Calculated properties

Crystal & Space group & measured & Theory & Remark & Calculated bandgap energy [eV] \\
\hline
Ga2ZnMgLa & I-4m2 & - & DFT-r2SCAN & - & 0.00 \\
Au3Na4CsF12 & Im-3 & - & DFT-r2SCAN & - & 0.00 \\
C2HCsN8 & Pc & - & DFT-HSE06 & - & 5.08 \\
Sc2C & P6_3/mmc & - & DFT-r2SCAN & - & 0.00 \\
VFeMgO4 & P4_1 & - & DFT-HSE06 & - & 1.96 \\
K2PbZn2Se4 & C2/m & - & r2SCAN+rVV10 & - & 1.67 \\
Bi4NiS7 & C2/m & - & DFT-HSE06 & - & 1.76 \\
Rh2SrH7 & Cmmm & - & DFT-r2SCAN & - & 0.00 \\
BiSb & P2/m & - & DFT-HSE06 & - & 0.00 \\
RhNiRb2F6 & I4/mmm & - & DFT-HSE06 & - & 2.76 \\
YPO4 & P2_1/c & YPO4 (I41/amd): optical gap = 8.55 eV (powder, 7 K, exciton peak in VUV luminescence excitation spectrum) & DFT-HSE06 & - & 7.62 \\
Ti5MnTe10 & P-1 & - & DFT-HSE06 & - & 0.00 \\
ErSeO3F & P2_1/c & - & DFT-r2SCAN & 4f levels left out & 4.86 \\
BiRbH2F8 & P-1 & - & DFT-HSE06 & - & 5.14 \\
NaTaO2 & P63/mmc & - & DFT-HSE06 & - & 2.35 \\
PbAgLiBr4 & Imma & - & DFT-HSE06 & - & 3.77 \\
ordered Mg0.5Hg0.5Te & P-4m2 & - & GW (G0W0@r2SCAN) & - & 1.69 \\
NiSr2SbO6 & I4/m & - & DFT-HSE06 & - & 1.29 \\
Pa3KCs2S8 & Cm & - & DFT-HSE06 & - & 0.78 \\
PdIrLaAs2 & P4/nmm & - & DFT-r2SCAN & - & 0.00 \\
GaKH4 & Pnma & - & DFT-HSE06 & - & 6.24 \\
PuSc2Tl3Se6 & C2/m & - & DFT-HSE06 & - & 1.50 \\
RbAsP2O8 & P-3 & - & DFT-HSE06 & - & 5.48 \\
Ru4InSr10O20 & I4/m & - & DFT-HSE06 & - & 0.69 \\
InSmPbBr6 & P-31c & - & DFT-HSE06 & 4f levels left out & 3.72 \\
Sm2Fe2O3Se2 & I4/mmm & - & DFT-HSE06 & 4f levels left out & 2.85 \\
KS2AtO8 & C2/m & - & DFT-HSE06 & - & 3.91 \\
IrIn2MgO6 & R3 & - & DFT-HSE06 & - & 1.53 \\
DyLiO2 & P2_1/c & - & DFT-HSE06 & 4f levels left out & 5.61 \\
ordered Ba0.5Sr0.5InCl3 & R3 & - & DFT-HSE06 & - & 3.99 \\
CuCs2I2Cl4 & I4/mmm & - & DFT-HSE06 & - & 1.78 \\
RbSi & I4_1/acd & - & DFT-HSE06 & - & 1.73 \\